Task: estimate the PBE result for CdZn3O4 (space group Cm) (+2.25% biaxial strain in the (001) plane, other dimensions held).
Answer: mean in-plane stress σ∥ (positive = tensile) 5.284 GPa

Task: estimate the PBEsol result for tetragonal NbHfSe4 (space group #115).
Answer: mean density of states in a window of roughly ±0.2 eV centred on EF 0.832 states/eV per atom

Q: What does GW (G₀W₀@PBE) give for SrLaGaO4 (space group I4mm)?
A: The calculated minimum direct band gap is 5.446 eV.

Q: What does MACE-MPA-0 (machine-learned potential) give for trigonal PdCoGe (space group #156)?
A: The bulk elastic modulus is 131 GPa.

Task: estimate the LDA result for Al2TeSe (space group P3m1).
Answer: formation energy -0.48 eV atom⁻¹

Q: What does MACE-MPA-0 (machine-learned potential) give for monoclinic Ge4WSnO8 (space group #10) (remark: doubtful: it relaxed to a cell whose proportions differ from the given one's by over 8%; without LO-TO splitting)?
A: The highest optical phonon frequency at Γ is 628 cm⁻¹.

Task: estimate the revPBE+D3(BJ) result for trigonal Al2GaAs3 (space group #156).
Answer: calculated band gap 1.32 eV

Q: What does PET-OMat-S (machine-learned potential) give for tetragonal Ga2AsBi (space group #115) (with the lattice vectors of Ga2AsSb)?
A: The arithmetic mean of the Voigt and Reuss shear moduli is 28.43 GPa, the VRH Young's modulus is 73.46 GPa, the c11 is 102.8 GPa, the c12 is 30.64 GPa, the c13 is 45.35 GPa and the c33 is 81.47 GPa.

Task: estimate the r²SCAN result for tetragonal Sn3HfO8 (space group #121).
Answer: cell volume per atom 11.3 Å³/atom

Task: estimate the LDA result for rock-salt niobium mononitride.
Answer: mean density of states in a window of roughly ±0.2 eV centred on EF 0.492 states/eV per atom

Task: estimate the r²SCAN result for rhombohedral Mn3CuLi2O8 (space group #166).
Answer: mean density of states in a window of roughly ±0.4 eV centred on EF 0.176 states/eV per atom, near-EF spin polarization -88.44 % and highest spin magnetic moment among all atomic sites 2.505 Bohr magnetons

Task: estimate the AM05 result for rorisite (CaFCl) (space group P4/nmm) (+2.4% biaxial strain in the (100) plane).
Answer: cell volume per atom 17.6 Å³/atom
Experiment gives unstrained CaFCl (P4/nmm) a volume of 17.23 Å³/atom (diffraction).